DFT results

formula	space group	theory	remark	result	experiment
monoclinic MoF5 (molybdenum pentafluoride)	C2/m	RPBE	it relaxed far from the starting structure	a-axis lattice constant 11.274 Å; b-axis lattice constant 14.897 Å; c lattice constant 6.349 Å; ∠(a, c) 81.33 deg	a = 9.65, b = 14.245, c = 5.31 Å (293 K, powder XRD, on the paper's own axes)
B2 ScRu	-	PBE0	-	a-axis lattice constant 3.188 Å	a = 3.203 Å (experimental lattice constant quoted from earlier work)
monoclinic TlCr5Se8	C2/m	r2SCAN+D3	D3 may have made this false	a-axis lattice constant 18.764 Å; b-axis lattice constant 3.648 Å; c lattice constant 9.010 Å; ∠(a, c) 104.83 deg	a = 18.699, b = 3.594, c = 8.942 Å (diffraction, on the paper's own axes)
tetragonal Na3PS4	P-421c	OFR2	-	a-axis lattice constant 6.862 Å; c lattice constant 7.013 Å	a = 6.959, c = 7.083 Å (300 K, diffraction)
TbVO4	I41/amd	SCAN	-	a-axis lattice constant 7.121 Å; c lattice constant 6.277 Å	a = 7.166, c = 6.317 Å (zircon, powder x-ray diffraction)
monoclinic RbInS2	C2/c	PBE+D3	-	a-axis lattice constant 11.100 Å; b-axis lattice constant 11.100 Å; c lattice constant 15.651 Å; ∠(a, c) 100.22 deg	a = 11.065, b = 11.064, c = 15.58 Å (single crystal, 153 K, single-crystal X-ray diffraction, on the paper's own axes)
hexagonal sodium antimonide	P6_3/mmc	r2SCAN+D4	-	a-axis lattice constant 5.315 Å; c lattice constant 9.454 Å	a = 5.355, c = 9.496 Å (Na3As type)
hcp zinc	P6_3/mmc	HSEsol	-	a-axis lattice constant 2.605 Å; c lattice constant 4.969 Å	a = 2.665, c = 4.947 Å (hcp, 298 K)
galenobismutite (PbBi2S4)	-	r2SCAN0	it relaxed far from the starting structure	a-axis lattice constant 12.205 Å; b-axis lattice constant 4.033 Å; c lattice constant 14.707 Å	a = 11.742, b = 4.081, c = 14.522 Å (diffraction, on the paper's own axes)
1T-nickel ditelluride	P-3m1	vdW-DF3-opt2	-	a-axis lattice constant 3.864 Å; c lattice constant 5.225 Å	a = 3.854 Å (CdI2 type)
Cu2MnAl Heusler alloy	Fm-3m	vdW-DF3-opt2	-	a-axis lattice constant 5.888 Å	a = 5.949 Å
orthorhombic MgTe2O5	Pbcn	DFT (PBE)	-	a-axis lattice constant 7.406 Å; b-axis lattice constant 10.848 Å; c lattice constant 6.061 Å	a = 7.239, b = 10.658, c = 5.988 Å (295 K, diffraction, on the paper's own axes)
full-Heusler Ni2ZrSn	-	rVV10	-	a-axis lattice constant 6.351 Å	a = 6.27 Å (MnCu2Al type (Heusler), X-ray powder diffraction)
chalcopyrite ZnGeAs2	I-42d	BEEF-vdW	-	a-axis lattice constant 5.793 Å; c lattice constant 11.438 Å	a = 5.671, c = 11.153 Å (experimental value quoted from earlier work)
orthorhombic Pb4V2O4(Se2O5)(SeO3)4	Fdd2	BLYP	-	a-axis lattice constant 12.515 Å; b-axis lattice constant 26.980 Å; c lattice constant 13.929 Å	a = 12.215, b = 25.029 Å (single crystal, 296 K, single-crystal X-ray diffraction, on the paper's own axes)
CsCl-type RhGa	-	DFT (PBE)	-	a-axis lattice constant 3.036 Å	a = 3.006 Å (B2)